Computed values

Formula	Space group	Case	observed	Method	Result
Be₂AcYbSi₂	#194	-	-	DFT-r2SCAN	formation energy -0.50 eV/atom
Be₂Pd	#194	-	-	DFT-r2SCAN	density 6.91 g/cm³; energy above competing phases 34 meV/atom; cohesive energy 4.31 eV/atom; states at Fermi level 0.27 per eV per atom
Ni₄FeZr	#216	-	-	DFT-r2SCAN	formation energy -0.26 eV/atom
Cu₃SrO₄	#223	-	-	DFT-r2SCAN	volume 11.4 Å³/atom
NiCoMn₂	#123	-	-	DFT-r2SCAN	volume 12.0 Å³/atom
NbTl₃Te₄	#217	-	-	r2SCAN with spin-orbit coupling	overall share of the conduction edge's spins on one axis in r2SCAN 33 %; valley splitting of the valence edge in r2SCAN 0.000 meV
Na3Mo2Br9	P1	-	-	r2SCAN+rVV10	net magnetic moment 0.00 μB/atom
Li5TaO5	I-4	-	-	r2SCANh	calculated band gap 5.39 eV
SnNd₂S₅	#55	-	density = 5.504 g/cm³ (orthorhombic, calculated from X-ray cell)	DFT-PBE	density 5.27 g/cm³; energy above competing phases -4 meV/atom; states at Fermi level 0.02 per eV per atom
CsSrBi	P4/nmm	-	-	DFT-r2SCAN	net magnetic moment 0.00 μB/atom
CsAs	#14	-	-	r2SCAN+rVV10	bulk modulus 18 GPa
MnLi₂KF₆	#148	-	-	r2SCAN+U	density 3.03 g/cm³; energy above competing phases 72 meV/atom
CuB₄S₂	#196	-	-	r2SCANh	net magnetic moment 0.00 μB/atom
Ca₃Ge₂P₄	#14	-	-	DFT-r2SCAN	calculated band gap 1.00 eV
SnTlSbSe₃	#12	-	-	DFT-HSE06	calculated least direct gap 0.71 eV
IrFeSrKO₆	#82	-	-	r2SCAN+U	formation energy -1.78 eV/atom
Gd₃Sr₂Rb₃O₈	#166	-	-	DFT-PBE	net magnetic moment 0.44 μB/atom
Fe₃MnBaO₇	#4	transition: Néel	-	r2SCAN+U fit to orders	mean-field Néel temperature by the fit to orders 987 K; Curie-Weiss temperature by the fit to orders -1064 K; magnon bandwidth by the fit to orders 115 meV; magnon speed by the fit to orders 32.1 km/s
calcium metatantalate (CaTa₂O₆)	#15	-	CaTa2O6 (Pnma): volume = 12.41 Å³/atom (diffraction)	DFT-r2SCAN	volume 11.3 Å³/atom
Ag₈CoO	#129	-	-	DFT-r2SCAN	net magnetic moment 0.27 μB/atom
MnGeO4	I41md	transition: Néel	-	r2SCAN+U fit to orders	Curie-Weiss temperature by the fit to orders -69 K
Ni₁₇Th₂	#166	-	-	DFT-r2SCAN	largest atomic moment 0.59 μB; magnetisation 0.35 T; size of the spin polarisation at Fermi level 67 %; lead of parallel spins over the best other order 31 meV per magnetic atom
Fe₂MnCs₃O₆	#122	-	-	r2SCAN+U	volume 18.2 Å³/atom
MnLiSbSe₄	#82	-	-	DFT-r2SCAN	volume 26.9 Å³/atom